DFT results

| Crystal | Symmetry | Case | Functional | Remark | Result | measured |
|---|---|---|---|---|---|---|
| trigonal SrZn2Sb2 | P-3m1, No. 164 | +1.5% strain applied along the [11-20] axis | PBEsol | - | E_strained − E_unstrained 1.210 meV per atom; uniaxial stress (tension positive) 1.086 GPa | - |
| cubic KPb2 | Fd-3m, No. 227 | - | SevenNet-0 (machine-learned potential) | - | formation energy per atom -0.2 eV atom⁻¹ | - |
| cubic MgZnGa4O8 | F-43m, No. 216 | biaxial ε_∥ = +2.4%, (110) plane | GFN1-xTB (tight binding) | - | mean atomic volume 12 Å³ per atom | - |
| GeSSe | - | freestanding sheet, biaxial strain ε_∥ = -3% | HSE06 | doubtful: the step to a band edge, which was taken from another method's bands, may not hold here | EA 5.5 eV | - |
| vanadia (V2O5) | - | freestanding sheet, uniaxial strain ε_xx = +3%, x ∥ shortest lattice vector | LDA | - | EA 7.2 eV | - |
| orthorhombic Al2BiPO8 | P222, No. 16 | - | HSE06@PBE | - | calculated bandgap 3.2 eV | - |
| orthorhombic CoNiSi2 | Pmn2_1, No. 31 | - | GFN1-xTB (tight binding) | - | mean atomic volume 13 Å³ per atom | - |
| trigonal In2GaPSb2 | P3m1, No. 156 | - | PBE | - | bulk modulus 45 GPa | - |
| CoGe | F-43m | - | LDA | - | mean density of states in a window of roughly ±0.2 eV centred on E_F 0.591 states/eV per atom; average electron speed at the Fermi level 5.266 10⁵ m/s; ΔE relative to P213 811.2 meV per atom | - |
| Sc2InAlN4 | P2/m | +5.4% shear strain between [100] and [010] | PBEsol | - | reciprocal of the direction-averaged inverse hole effective mass 0.620 m0; E_strained − E_unstrained 13.14 meV per atom; shearing stress (τ) 7.157 GPa | - |
| BiTaC2 | P3m1 | - | PBE | - | mean atomic volume 18 Å³ per atom | - |
| tetragonal MgLaYO4 | I4mm, No. 107 | - | PBEsol | - | mean atomic volume 13 Å³ per atom | - |
| arsenopyrite iron sulfarsenide | - | - | LDA | doubtful | reciprocal of the direction-averaged inverse hole effective mass 1.635 m0 | - |
| tetragonal NbNi9Ga2 | P4/mmm, No. 123 | biaxial ε_∥ = -1%, (001) plane | PBEsol | - | E_strained − E_unstrained 2.039 meV per atom; avg. in-plane stress (+ = tension) -2.663 GPa | - |
| gallium(III) nitride (GaN) | - | at 10 gigapascals | LDA | without LO-TO splitting | ω_max(Γ) 764 cm-1 | GaN (P63mc) at ambient pressure: highest zone-centre phonon 692 cm⁻¹ (300 K, inelastic x-ray scattering) |
| PbSn2 | P2 | - | PBEsol | - | mean atomic volume 28 Å³ per atom | - |